DFT-PBEsol gives ordered PuSb0.25P0.75 in Pm-3m, cubic a Poisson's ratio (Hill average) of 0.252, a longitudinal speed of sound in a polycrystal of 3.763 km/s, a transverse speed of sound in a polycrystal of 2.167 km/s and an elastic Debye temperature of 249.3 K.

PBE0 predicts that Cd substituting for Ca (site 1 of 3) in Ca6Si2O in P21/c (1 in 24) has a computed widest gap near the Fermi level of 1.113 eV and a computed gap between filled and empty levels of 1.113 eV.

MACE-MPA-0 (machine-learned potential) gives a Sn_{As} center in B3As2Sb in I-4m2, tetragonal (site fraction 1/10) a substitution energy of 1.32 eV.

HSEsol gives ZrTiNi2InSb in Fdd2, orthorhombic (remark: doubtful) an electron effective mass of 0.42 electron masses.

DFT-HSE06 predicts that A15 Nb3Pt has a computed band gap of 0.00 eV. As measured, it has a band gap of 0 eV (A15, a metal, no gap).

DFT-PBEsol gives Ba substituting for Nb in Nb in Im-3m (12.5% Ba) a density of states within about 0.4 eV of the Fermi level of 1.217 states/eV per atom.

SevenNet-0 (machine-learned potential) predicts that a neutral Sn vacancy in Hf2SnSb3 in P-4m2 (24-atom cell, from the pure elements) has a formation energy of -0.26 eV.

DFT-r2SCAN gives indium phosphide(001) surface in P4_2/mnm, tetragonal (10.4 Å thick film) a surface energy of 0.70 J/m². As measured, InP (F-43m) has a surface energy of 0.86 J/m² (single crystal, (110) face, indentation bend fracture).

WC gives HfTe4(110) surface in P4/mcc, tetragonal (18.4 Å thick film) a work function of 4.29 eV.

PET-OMat-S (machine-learned potential) gives ScRhCoSi2 in I-4m2 a formation energy of -0.88 eV per atom.

DFT-HSE06 predicts that a v_{Zn}^{0} center (4-fold site) in BaZn3Ga in I4mm, tetragonal (25-atom simulation cell, with respect to the elemental phases) (remark: doubtful: it includes the strain energy of another functional's geometry) has a formation energy of 0.63 eV.

DFT-HSE06 gives Ag2GeS2Te in Imm2 a lattice constant a of 4.136 Å, a lattice constant b of 12.06 Å, a lattice constant c of 6.147 Å, a density of 5.198 g/cm³, a mean distance to the nearest neighbour of 2.391 Å and a shortest distance between two atoms of 2.194 Å.

r2SCAN+D3(BJ)-ATM gives TiV2Si6(001) surface in C222, orthorhombic (6.4 Å thick film) a surface energy of 2.42 J/m².

r2SCAN+SOC gives an Y_{Sr} center in Ba5Sr4Ca4 in P-1, triclinic (site fraction 1/8) a density of states within about 0.4 eV of the Fermi level of 1.372 states/eV per atom.

rVV10 gives an isolated sheet of ordered MoSe0.5Te1.5 in Cm, monoclinic (1L) (remark: doubtful) an ionization energy of 5.23 eV.

DFT-PBEsol gives strontium orthovanadate in C2, monoclinic a computed smallest direct gap of 3.814 eV. As measured, Sr3V2O8 (R-3m) has a band gap of 3.45 eV (powder, 295 K, UV-visible diffuse reflectance).

HSEsol predicts that Y3NiCu2Al3(10-10) surface in P-62m, hexagonal (18.0 Å thick film) has a work function of 2.97 eV.

DFT (LDA) gives Mo4Se3Te5 in Cm a computed band gap of 0.55 eV.

TM predicts that CuHg2GaTe2S2 in C2, monoclinic (remark: doubtful: it includes the strain energy of another functional's geometry) has a formation energy of -0.21 eV per atom.

DFT-HSE06 predicts that the (10-10) surface of Hf2Mn3Ge in P63/mmc (8.5 Å film) has a magnetic moment of 1.54 μB per atom.

HISS gives a slab model of the (110) surface of TiV2Mo (about 9 Å thick, with hafnium in place of the outermost titanium) a density of states within about 0.2 eV of the Fermi level of 0.993 states/eV per atom.

r2SCAN+D3(BJ)-ATM predicts that YAgS2(11-20) surface in P3m1, trigonal (6.0 Å thick film) has an electron affinity of 2.99 eV.

DFT-r2SCAN predicts that an Al_{Zn} center in La6Ru2Zn in C2/m, monoclinic (site fraction 1/4) has a lattice constant a of 10.48 Å, a lattice constant b of 5.304 Å, a lattice constant c of 9.255 Å, a mean distance from the doped site to its 8 nearest neighbours of 3.389 Å and a change in volume per atom of 0.331 %.

HSE06+D3(BJ) gives a neutral Se-on-Sn antisite (site 3 of 3) in TaSn3S2Se6 in P3m1 (48-atom cell, from the pure elements) (remark: doubtful: it includes the strain energy of another functional's geometry) a formation energy of 2.42 eV.

DFT (LDA) gives PtAgBi2(10-10) surface in P-3m1, trigonal (11.5 Å thick film) (remark: doubtful: it includes the strain energy of another functional's geometry) a surface energy of 0.80 J/m².

DFT-PBEsol predicts that Nb6VPd(100) surface in I4/mmm, tetragonal (9.1 Å thick film) has a density of states within about 0.2 eV of the Fermi level of 1.104 states/eV per atom.

mBEEF predicts that the (110) surface of RhO2 in Pa-3 (3.4 Å film) (remark: doubtful: it includes the strain energy of another functional's geometry) has a surface energy of 1.37 J/m².

rVV10 gives a neutral H interstitial in NbMoS2Se2 in Pmm2 (24-atom cell) (remark: doubtful: the cell isn't fully relaxed) a density of states within about 0.4 eV of the Fermi level of 0.439 states/eV per atom.

DFT-r2SCAN predicts that the (010) surface of Sr2HfBiO6 in P21/c (6.0 Å film) (remark: doubtful: a missing or small moment may come from starting with too little spin, or none) has a density of states within about 0.2 eV of the Fermi level of 0.383 states/eV per atom.

DFT-PBEsol predicts that CeNiAlSi3 in Cmcm, orthorhombic has an energy of mixing from CeNiAl4 and CeNiSi4 in the Cmcm structure of -21.79 meV/atom.

DFT-r2SCAN predicts that ScPt3Al2(10-10) surface in P6_3/mmc, hexagonal (11.1 Å thick film) has a computed band gap of 0.00 eV.

r2SCAN-L predicts that aluminum vanadate(110) surface in Cmcm, orthorhombic (13.6 Å thick film) has an ionization energy of 7.65 eV.